Simulation summary

Formula  Space group  Case  lab value  Method  Remark  Result
Ga2SeS  R3m  nanosheet, layer count 3  -  RPBE+D3(BJ)  doubtful  ionization potential 5.73 eV
HfTi2VO8  Cmmm  neutral O vacancy (next to 1 Hf, 1 Ti and 1 V), 24-atom cell  -  PBEsol  -  total magnetic moment per cell 4 μ_B; largest local spin magnetic moment μ_spin 1.460 μ_B
Ni4PtFe5  Pmmm  (110) surface plane, 8.4 Å slab  -  PBE  -  work function φ 4.91 eV
α-quartz germanium dioxide  P3221  -  band gap = 6.6 eV (hexagonal, quartz type)  r2SCAN0  -  calculated electronic band gap 6.50 eV
CaGa2GeTe  P63mc  (11-20) surface, 4.2 Å film  -  PBE  -  calculated electronic band gap 0.67 eV
SnSb2Te4  -  neutral Sb antisite on the Sn site in a sheet, 28 atoms per supercell  -  vdW-DF  -  work function φ 4.07 eV
TiAgGe  -  slab cut parallel to the (10-10) plane, approximately 12 Å thick, indexed in the ordered unit cell, with Tl on the outermost Ag sites  -  WC  -  magnetic moment 0.04 Bohr magnetons per atom
MoW2Ge2Si4  Cm  neutral Mo antisite on the Ge site (next to 3 Ge, 3 Mo, 2 Si and 2 W), 27 atoms per supercell  -  r2SCAN+SOC  -  mean density of states in a window of roughly ±0.4 eV centred on E_F 0.276 states/eV per atom
NiPtFe  Imm2  -  -  EAM (force field)  -  cell volume per atom 11.9 Å^3/atom
PtSn3Se8  P2/m  neutral native Pt interstitial, 24 atoms per supercell  -  r2SCAN+D3(BJ)  -  maximum host-atom displacement 0.557 Å
TaNbAsP  Imm2  (100) surface, 5.0 Å film  -  PBEsol  -  mean nearest-neighbour distance 2.474 Å; distance between the top and bottom atomic planes of the slab 3.692 Å; shortest interatomic contact 2.359 Å
Ge15Si  Pm  -  -  SCAN  -  calculated energy separation between the highest filled and lowest empty states 0.000 eV
tetragonal zirconia  -  (100) surface plane, 5.4 Å slab  ZrO2 (tetragonal, P42/nmc): mean surface energy = 0.9 J/m² (powder, nanostructure, surface enthalpy, nanocrystalline, area from XRD crystallite size, oxide melt solution calorimetry)  optB88-vdW  -  E_surf 1.98 J/m^2
Mn2STe  R3m  (11-20) surface plane, 4.2 Å slab  -  PBE  -  ionization potential 4.48 eV
ZnCo2S4  I41/amd  P substituting for S, 1 in 16  -  RPBE  doubtful: the moment doesn't fit the electron count, so bands are partly filled on this k-mesh  total magnetic moment per cell 0.655 μ_B; largest local spin magnetic moment μ_spin 0.088 μ_B
HZO  I41/a  -  -  WC  -  calculated electronic band gap 4.21 eV
In2Al3PAs4  Imm2  -  -  PBE  -  harmonic average of the effective mass of holes over crystal directions 0.186 mₑ
Zr3CN2  Immm  -  -  r2SCAN  -  mean density of states in a window of roughly ±0.2 eV centred on E_F 0.271 states/eV per atom
CdHg3Te4  P-43m  neutral Cd vacancy, 32-atom cell  -  PBE  -  calculated energy separation between the highest filled and lowest empty states 0.000 eV
Ga2InSbAs2  P3m1  (11-20) surface plane, 8.6 Å slab  -  PBE  -  electron affinity 3.94 eV
SnHfS2Se2  P2/m  -  -  rev-vdW-DF2  -  cell volume per atom 24.4 Å^3/atom
Si2CGe  Pm  -  -  PBEsol  -  mean density of states in a window of roughly ±0.4 eV centred on E_F 0.087 states/eV per atom
SnSiO4  Cmmm  (010) surface, 9.7 Å film  -  HSE06@PBE  -  ionization potential 8.28 eV
LiC  Immm  neutral native C interstitial, C-rich case, periodic cell with 32 atoms  -  revPBE+D3(BJ)  doubtful: it includes the strain energy of another functional's geometry  formation energy 1.99 eV
Zr3GeO8  I-42m  -  volume = 10.91 Å³/atom (diffraction)  PBE  -  cell volume per atom 11.2 Å^3/atom
hexagonal molybdenum phosphide  -  (11-20) surface plane, 6.5 Å slab  -  MACE-MPA-0 (machine-learned potential)  -  E_surf 2.29 J/m^2
In2PSb  R3m  neutral Sb vacancy (site 1 of 2), 32-atom supercell, elemental reference states  -  PBEsol  -  formation energy 1.63 eV
chalcopyrite CuInSe2  I-42d  (110) surface, 6.1 Å film  -  WC  doubtful: it includes the strain energy of another functional's geometry  E_surf 0.46 J/m^2
BiCdO2Cl  P21/m  nanosheet, layer count 2  -  PBE0@PBE  -  ionization potential 8.32 eV
AlIn2As3  I-4m2  (100) surface plane, 8.4 Å slab  -  PBE  -  ionization potential 4.98 eV
MoNbS2Se2  P-6m2  Sb replacing Nb, 1-in-4 replacement  -  MACE-MPA-0 (machine-learned potential)  doubtful: it includes the strain energy of another functional's geometry  energy of substitution 4.01 eV
Cu2Ru  I4/mmm  -  -  PBEsol  -  mean density of states in a window of roughly ±0.2 eV centred on E_F 0.851 states/eV per atom